First-principles data

Experimentally, As2Se3 (P21/c) at ambient pressure has a volume of 25.62 Å³/atom (diffraction). With r2SCAN+D3(BJ), we obtain for As2Se3 (P-3m1, #164) (external pressure of 1 GPa) a volume of 22.7 Å3/atom.
Calculations on SnGe (P-3m1, #164) with LDA yield a volume of 27.8 Å3/atom.
With HSE06, we obtain for Ge3PbC4 (Pm, #6) a volume of 15.0 Å3/atom.
With HISS, we obtain for NiAuCu2 (R3m, #160) a volume of 13.7 Å3/atom.
Calculations on AgBiOSe (P4/nmm, #129) (biaxially strained by -1.5% in the (110) plane) with r2SCAN yield a volume of 18.7 Å3/atom.
With r2SCAN, we obtain for ScAgCr2O8 (I-4m2) (at 2.5 GPa) a volume of 12.1 Å3/atom.
Calculations on Cu2ZnIn2Se4S (Cm, #8) with PBEsol yield a volume of 23.0 Å3/atom.
Experiment gives BiSe (Fm-3m) a volume of 26.87 Å³/atom (diffraction). With PBEsol, we obtain for BiSe (Fm-3m, #225) a volume of 27.8 Å3/atom.
Calculations on HgCu (P-6m2) with LDA yield a volume of 16.0 Å3/atom.
With PET-OMAD-S (machine-learned potential), we obtain for Ag2Pd3Sn2 (R3m) a volume of 17.9 Å3/atom.
Calculations on Mo4Si2CN (P-3m1, #164) with r2SCAN-L yield a volume of 12.7 Å3/atom.
Calculations on Be4SeO7 (F-43m, #216) with r2SCAN yield a volume of 8.5 Å3/atom.
Calculations on CsRb3S2 (P-4m2, #115) with LDA yield a volume of 36.9 Å3/atom.
Calculations on TaNbCu2Si4 (P4mm, #99) with optPBE-vdW yield a volume of 14.4 Å3/atom.
With HSE06, we obtain for AuAgIn2 (Pm) a volume of 21.2 Å3/atom.
Calculations on MnCoB (Ima2) with SevenNet-0 (machine-learned potential) yield a volume of 8.9 Å3/atom.
With HSE06, we obtain for Al4ZnGa (P4/mmm, #123) a volume of 16.3 Å3/atom.
With HISS+SOC, we obtain for stannite-type CuZn2GaSe4 a volume of 22.3 Å3/atom.
Calculations on MnCo2Ga3 (P4/mmm) with r2SCAN yield a volume of 12.3 Å3/atom.
With PET-OMat-S (machine-learned potential), we obtain for Hf3ZrC2N2 (Cmmm, #65) a volume of 12.2 Å3/atom.
With HSE06, we obtain for Ga5P4Sb (R3m) a volume of 22.0 Å3/atom.
With HSE06, we obtain for MnZrO3 (R-3) a volume of 12.3 Å3/atom.
With LDA, we obtain for Al4AsS3 (I4/mmm) a volume of 16.7 Å3/atom.
Calculations on Ca4TeO3 (Pm-3m, #221) with MS1 yield a volume of 20.2 Å3/atom.
Calculations on Ba2Sr3Pd (Immm, #71) (biaxially strained by -1.6% in the (001) plane) with r2SCAN+SOC yield a volume of 50.0 Å3/atom.
Calculations on TlCdRhCl6 (P312, #149) (biaxially strained by +1% in the (10-10) plane) with SCAN+rVV10 yield a volume of 27.7 Å3/atom.
In experiments on Te (P3121) at ambient pressure, the volume is 33.94 Å³/atom (diffraction). Calculations on Te (P3121) (at 2 GPa) with PET-OMAD-S (machine-learned potential) (remark: doubtful: it relaxed to a cell whose proportions differ from the given one's by over 8%) yield a volume of 30.0 Å3/atom.
With r2SCAN+D3(BJ)-ATM+SOC, we obtain for Mo3Nb (Cmcm, #63) a volume of 16.0 Å3/atom.
As measured, unstrained TaNO (P21/c) has a volume of 10.66 Å³/atom (diffraction). With r2SCAN+D3(BJ)-ATM+SOC, we obtain for β-TaNO (P21/c, #14) (biaxially strained by +1.6% in the (010) plane) a volume of 10.8 Å3/atom.
Calculations on Zr2Pd4ZnAl (P-3m1, #164) with HSE06 yield a volume of 17.0 Å3/atom.
With PBEsol, we obtain for Si2GeSn (Fmm2) (at 3 GPa) a volume of 24.2 Å3/atom.
With HSE06, we obtain for Sn4SiGe5 (R3m) (at 2 GPa) a volume of 26.4 Å3/atom.